Calculated properties

LiC₂HO₂ (No. 2), +1.5% uniaxial strain parallel to [100] | optB86b-vdW | calculated band gap Eg 3.21 eV
Cu₂SiS₃ (No. 36), +1% uniaxial strain parallel to [100] | r2SCAN+rVV10 | calculated Eg (direct) 1.772 eV [experiment: unstrained Cu2SiS3 (Cc): band gap 2.56 eV (powder)]
intermetallic CdPtNiZn (No. 119) | LDA | calculated band gap Eg 0.00 eV
RbFeSe2 (C2/c), -0.8% biaxial strain in the (010) plane | HSE06 | calculated band gap Eg 2.16 eV
sodium lithium calcium phosphide Na₂Li₂CaP₂ (No. 166) | PBEsol | lowest q = 0 optical phonon frequency ν_opt (minus sign if imaginary) 134.3 cm^-1 | one-third of the trace of the high-frequency dielectric tensor 7.801 | n_avg (long-wavelength limit, mean over directions) 2.793
B27 titanium monosilicide, [100]–[010] shear strain: +3.38% | PBEsol (remark: without LO-TO splitting) | top zone-centre optical mode 471 cm^-1
sodium silver lithium antimonide NaAgLiSb (No. 186), ε_biax = -0.5% in the (0001) plane | HSE06 | calculated Eg (direct) 0.345 eV | strain energy Es 0.343 meV per atom | mean biaxial stress (tension positive) -0.458 GPa
MgZn₃SeTe₃ (No. 25) | r²SCAN | volume per atom 28.1 Å³/atom
InGeGaTe₃ (No. 5) | PBEsol | volume per atom 26.4 Å³/atom
magnesium cadmium sulfide MgCdS₂ (No. 115), under biaxial strain of -3.6% in the (001) plane, other dimensions fixed | r²SCAN | nearest-neighbor distance averaged over all atoms 2.412 Å | minimum first-shell distance around Mg 2.387 Å | first-shell Mg bond distance (max.) 2.387 Å
Li₄Ge₄As₃P (No. 160) | PBEsol (remark: doubtful: the cell and its end members may not have kept one structure) | ΔE_mix vs. R3m LiGeP and R3m LiGeAs 1.493 meV per atom
lead cadmium selenide PbCdSe₂ (No. 160) | PBEsol | calculated Eg (direct) 1.211 eV